Zn3S2Se in P3m1 by r²SCAN → lattice constant a 3.875 Å, lattice constant c 9.500 Å, density 4.559 g/cm³, mean distance to the nearest neighbour 2.350 Å
Ge1 Li2 O6 W1 in No. 83 by GGA-PBEsol → elastic constant C33 473.7 GPa, elastic constant C44 93.70 GPa
I4 In1 Li1 in No. 166 by PBE+D3(BJ) → volume 32 Å³/atom [experimental value: I4 In1 Li1 (P21/c): volume = 40.04 Å³/atom (diffraction)]
Cd1 In2 O6 Si1 in No. 187 by GGA-PBEsol → volume 13 Å³/atom
O4 Ti1 Zr1 in No. 119, +2.4% [110] uniaxial strain, lateral dimensions fixed by r2SCAN+rVV10 → computed band gap 2.6 eV [experimental value: unstrained O4 Ti1 Zr1 (alloy, Pbcn): band gap = 3.65 eV (diffuse reflectance at room temperature)]
Ni2 Pt1 Si4 Ti1 in No. 6, (001) in-plane biaxial strain of +1.6%, no out-of-plane cell relaxation by GGA-PBEsol → density of states within about 0.2 eV of the Fermi level 0.363 states/eV per atom
Ga1 La1 Mg1 in No. 187 by GGA-PBEsol → density of states within about 0.2 eV of the Fermi level 0.951 states/eV per atom, mean Fermi velocity 2.917 10⁵ m/s
rutile HfO2 in P42/mnm by vdW-DF2 → volume 13 Å³/atom [experimental value: HfO2 (P21/c): volume = 11.53 Å³/atom (diffraction)]
4H-SiC, +2.4% [1-100] uniaxial strain, lateral dimensions fixed by HSE06 → computed band gap 3.1 eV [experimental value: unstrained SiC (4H, P63mc): band gap = 3.26 eV (below 5 K)]
Co1 Pd1 Ru1 Si6 in No. 107 by GGA-PBE → lattice constant a 3.836 Å, lattice constant c 17.97 Å, density 5.462 g/cm³, mean distance to the nearest neighbour 2.383 Å, shortest distance from Ru to its first shell of neighbours 2.439 Å, longest distance from Ru to its first shell of neighbours 2.472 Å
Br2 Cu1 I2 Sb1 in No. 10, at 1.5 GPa by PBE+D3(BJ) → volume 29 Å³/atom
Cd4 K1 P3 in No. 166, biaxially strained by -3% in the (0001) plane by PET-OMAD-S (machine-learned potential) → volume 23 Å³/atom [experimental value: unstrained Cd4 K1 P3 (R-3m): volume = 24.20 Å³/atom (200 K, diffraction)]
Eu9W4Pd in P63/mmc by PBE+U → formation energy 0.4 eV/atom
TlGaBi2 in P4/mmm, +2% biaxial strain in the (001) plane by optB86b-vdW (remark: doubtful) → density of states within about 0.2 eV of the Fermi level 0.437 states/eV per atom, mean Fermi velocity 6.071 10⁵ m/s
In2 S1 Se1 in No. 160, biaxially strained by +0.75% in the (0001) plane by PBE+D3(BJ) → strain normal to the (0001) plane -0.631 %
Ge1 Pt1 in No. 186 by GGA-PBEsol → density 13.22 g/cm³, mean distance to the nearest neighbour 2.456 Å, lattice constant a 3.019 Å, lattice constant c 8.516 Å, shortest distance from Pt to another atom 2.456 Å
ZrTi4N5 in I4/mmm by GFN1-xTB (tight binding) → volume 9 Å³/atom
HfSiO4 in P-4m2 by GGA-PBE → formation energy -2.6 eV/atom [experimental value: HfSiO4 (hafnon (zircon structure), I41/amd): formation enthalpy = -2050.6 kJ/mol (298 K, drop solution calorimetry)]
Cs2 Li2 Se3 Te1 in No. 156, at 0.5 GPa by WC → volume 33 Å³/atom
SnSi2O6 in C2, -2.4% biaxial strain in the (010) plane by HSEsol → computed band gap 5.1 eV
Al3 Ti1 in No. 25 by r²SCAN → formation energy -0.3 eV/atom [experimental value: Al3 Ti1 (I4/mmm): formation enthalpy = -34 kcal/mol]
N1 Sc1 in No. 225, using the InN cell parameters by HSEsol → computed smallest direct gap 2.108 eV [experimental value: unstrained N1 Sc1 (rock-salt, Fm-3m): smallest direct gap = 2.1 eV]
PbO in Pmn21 by LDA (remark: doubtful) → volume 18 Å³/atom [experimental value: PbO (P4/nmm): volume = 19.84 Å³/atom (diffraction)]
AlGaN2 in P3m1 by MACE-MPA-0 (machine-learned potential) → volume 11 Å³/atom